| Crystal | Symmetry | Case | measured | Functional | Remark | Result |
|---|---|---|---|---|---|---|
| AlBP2 | C2/m, no. 12 | - | - | vdW-DF-C09 | - | mean density of states in a window of roughly ±0.4 eV centred on EF 0.087 states/eV per atom |
| TiWRuCo | P4mm, no. 99 | - | - | DFT-PBE | - | volume per atom 14.0 Å³/atom |
| tantalum pentoxide | Cmmm, no. 65 | initial space group Cmmm | Ta2O5 (Amm2): band gap 4.0 eV (powder, diffuse reflectance) | DFT (LDA) | - | calculated lowest direct band-gap energy E_dir 2.675 eV |
| Mn3Co2Ni | P4/mmm, no. 123 | biaxially strained by -0.8% in the (001) plane | - | DFT-PBE | - | volume per atom 11.8 Å³/atom |
| CuIn | P4/mmm, no. 123 | - | - | DFT-PBE | without LO-TO splitting | top zone-centre optical mode 134 cm-1 |
| InGaAlSb3 | P3m1 | - | - | DFT-r2SCAN | - | calculated E_gap 0.16 eV |
| TiNbAlC | P-3m1, no. 164 | -1.2% strain applied along the [1-100] axis | - | DFT-PBEsol | doubtful: the k-mesh, or the interpolation on it, may be too coarse | mean density of states in a window of roughly ±0.2 eV centred on EF 0.296 states/eV per atom |
| VZrTiS6 | - | two-dimensional structure | - | DFT (LDA) | - | mean density of states in a window of roughly ±0.2 eV centred on EF 0.549 states/eV per atom; spin polarization P close to the Fermi level 83.36 %; maximum local spin moment 0.839 Bohr magnetons |
| WMo2 | P-3m1, no. 164 | +2.4% strain applied along the [0001] axis | - | DFT-r2SCAN | - | lowest optical phonon frequency at Γ (imaginary shown as negative) 187.6 cm-1 |
| rutile-type iridium oxide | - | - | - | LAK | - | mean density of states in a window of roughly ±0.2 eV centred on EF 0.478 states/eV per atom |
| HfSnSi2O8 | Pm, no. 6 | biaxially strained by +3% in the (001) plane | - | AM05 | - | average electron effective mass 0.38 m0 |
| RuRhCo2 | P2/m, no. 10 | - | - | DFT-PBEsol | - | mean density of states in a window of roughly ±0.2 eV centred on EF 1.628 states/eV per atom; spin polarization P close to the Fermi level -25.96 %; maximum local spin moment 1.703 Bohr magnetons |
| HfZrGe2O8 | Cm | - | - | DFT-PBEsol | - | bulk modulus B 181 GPa |
| ordered Hf0.5Ti0.5Se2 | P-4m2, no. 115 | - | - | DFT-PBEsol | - | volume per atom 21.8 Å³/atom |
| MgCd2SSe2 | P-3m1 | on the lattice of MgPb2SSe2 | - | DFT-PBE | without LO-TO splitting | top zone-centre optical mode 217 cm-1 |
| Pt2La | Fd-3m, no. 227 | keeping the Mg2La lattice | - | DFT-r2SCAN | - | average distance from each atom to its closest neighbor 3.284 angstrom; Pt-site bond length averaged over the 6 nearest neighbours 3.105 angstrom |
| ErHf2Zr | Pmm2, no. 25 | - | - | SevenNet-0 (machine-learned potential) | - | lowest optical phonon frequency at Γ (imaginary shown as negative) 35.99 cm-1 |
| LaPIn2O6 | P-3m1 | - | - | MACE-MPA-0+D3(BJ) (machine-learned potential) | - | heat of formation -1.81 eV/atom |
| Pt5Pd3Si8 | Pm, no. 6 | external pressure of 1.5 GPa | - | DFT-PBEsol | - | volume per atom 14.7 Å³/atom |
| Co3S4 | Fd-3m | - | volume 14.84 Å³/atom (diffraction) | DFT (LDA) | - | volume per atom 13.5 Å³/atom |
| HfRuSi | P-62m, no. 189 | - | a = 6.643, c = 3.646 Å | DFT-r2SCAN | - | density 10.98 g/cm³; average distance from each atom to its closest neighbor 2.559 angstrom; a 6.628 angstrom; c 3.668 angstrom; Ru-site bond length averaged over the 12 nearest neighbours 2.793 angstrom |
| Hf3Si3N8 | R-3m, no. 166 | - | - | MACE-MPA-0 (machine-learned potential) | - | bulk modulus B 250 GPa |
| YSc2InN4 | I4/mmm | - | - | DFT-r2SCAN | without LO-TO splitting | top zone-centre optical mode 541 cm-1 |
| SiIn | F-43m, no. 216 | - | - | PET-OMat-S (machine-learned potential) | - | volume per atom 28.5 Å³/atom |